Simulation summary

Al2Ga2PSb3 (space group R3m, #160)
functional: MACE-MPA-0 (machine-learned potential)
energy of formation: -0.19 eV per atom

B2NP (space group P3m1, #156), -1% [1-100] uniaxial strain
functional: GFN1-xTB (tight binding)
remark: without LO-TO splitting
top optical phonon: 943 cm⁻¹

TiN (titanium(III) nitride), +1% [111] uniaxial strain
functional: PBE
lowest optical phonon at the zone centre (negative if imaginary): 497.0 cm⁻¹

NbHfSi2C4 (space group P3m1, #156), +1.5% [0001] uniaxial strain
functional: PBEsol
mean transverse strain: -0.389 %

L12 PtNi3 (space group Pm-3m)
functional: PBE
density: 12.62 g/cm³
mean distance to the nearest neighbour: 2.585 Å
lattice constant a: 3.655 Å
mean distance from the Pt site to its 12 nearest neighbours: 2.585 Å
experiment: a = 3.65 Å (L1_2)

SnSSe (space group P63mc, #186)
functional: PBE+D3(BJ)
lattice constant a: 3.750 Å
lattice constant c: 11.92 Å
density: 5.255 g/cm³
mean distance to the nearest neighbour: 2.643 Å
shortest distance from S to its first shell of neighbours: 2.616 Å
longest distance from S to its first shell of neighbours: 2.616 Å

AlGa3N4 (space group P3m1, #156), +0.8% [0001] uniaxial strain
functional: PET-OMAD-S (machine-learned potential)
energy relative to the unstrained cell: 0.684 meV/atom
uniaxial stress, positive in tension: 2.536 GPa

α-quartz silicon(IV) oxide (space group P3221, #154), +1% [1-100] uniaxial strain
functional: non-SCC DFTB (tight binding)
remark: without LO-TO splitting
top optical phonon: 1182 cm⁻¹
experiment: unstrained SiO2 (P3221): highest zone-centre phonon 1157 cm⁻¹ (1.5 K, infrared reflectivity fit)

HfZrO4 (hafnium zirconate) (space group P21/c, #14)
functional: PBEsol
volume: 12.5 Å³ per atom

VZnLa2O6 (space group P4/mmm, #123)
functional: PBEsol
volume: 11.7 Å³ per atom

Fe4LaP12 (space group Im-3, #204), ε_biax = +2.25% in the (001) plane
functional: rev-vdW-DF2
remark: doubtful
density of states within about 0.4 eV of the Fermi level: 0.300 states/eV per atom

GaLi3K2O4 (space group P21/c, #14)
functional: WC
calculated band gap: 3.36 eV

Al2AsSb (space group P-4m2, #115)
functional: MACE-MPA-0 (machine-learned potential)
remark: without LO-TO splitting
top optical phonon: 310 cm⁻¹

TiCuPt (space group F-43m, #216)
functional: PBEsol
remark: doubtful: the cell is unstable against strain in DFT
elastic constant C11: 141.7 GPa
elastic constant C12: 166.8 GPa
elastic constant C44: -58.79 GPa

A15 V3As, ε_biax = +1.5% in the (110) plane
functional: PET-OMat-S (machine-learned potential)
volume: 13.5 Å³ per atom

InBi2SbTe6, 2D sheet, biaxial strain ε∥ = +1%
functional: PBE
energy relative to the unstrained cell: 1.107 meV/atom
mean in-plane stress, positive in tension: 0.639 N/m

ZnPdMg2 (space group P4/mmm, #123), +1% [001] uniaxial strain
functional: PBE
remark: doubtful
mean Fermi velocity: 9.315 10⁵ m/s

CuPt-ordered Ga2AsSb (space group R3m, #160), uniaxial ε_[0001] = +3%, ε⊥ = 0
functional: MACE-MPA-0 (machine-learned potential)
energy relative to the unstrained cell: 7.186 meV/atom
uniaxial stress, positive in tension: 2.790 GPa

AgIO3 (silver(I) iodate) (space group P63, #173)
functional: PBE
volume: 17.8 Å³ per atom
experiment: AgIO3 (Pca21): volume 15.94 Å³/atom (diffraction)

GaAs (gallium monoarsenide), ε_biax = +1% in the (001) plane
functional: r2SCAN
volume: 23.0 Å³ per atom
experiment: unstrained GaAs (F-43m): volume 22.59 Å³/atom (diffraction)

RhNiMg3O6 (space group R-3c, #167)
functional: PBE+U
energy of formation: -1.97 eV per atom

SnSi4C5 (space group P3m1, #156)
functional: PET-OMAD-S+D3(BJ) (machine-learned potential)
elastic constant C44: 121.4 GPa
Poisson's ratio (Hill average): 0.201
Vickers hardness (empirical estimate): 22.46 GPa
longitudinal speed of sound in a polycrystal: 9.598 km/s
transverse speed of sound in a polycrystal: 5.870 km/s
elastic Debye temperature: 862.5 K

ZrHf2GeO8 (space group P2/m, #10), ε_biax = -1.5% in the (001) plane
functional: PBEsol
volume: 11.6 Å³ per atom

In2NSb (space group P3m1)
functional: LDA
density of states within about 0.2 eV of the Fermi level: 0.394 states/eV per atom
mean Fermi velocity: 4.515 10⁵ m/s